Benchmark for VO2 (P21/c)

Bulk modulus
- measured: 194 GPa (monoclinic M1, single crystal, 300 K, single-crystal XRD equation of state)
- calculated, PBE: 210.5 GPa
- calculated, PET-OMat-S (machine-learned potential): 214.5 GPa
- calculated, r2SCAN+rVV10: 166 GPa
- calculated, r2SCAN+U: 160 GPa
- calculated, r2SCAN: 161 GPa

Cohesive energy
- measured: 5.96 eV per atom (heats of formation)
- calculated, PBE: 6.12 eV/atom
- calculated, r2SCAN: 6.06 eV/atom
- calculated, r2SCAN+rVV10: 6.19 eV/atom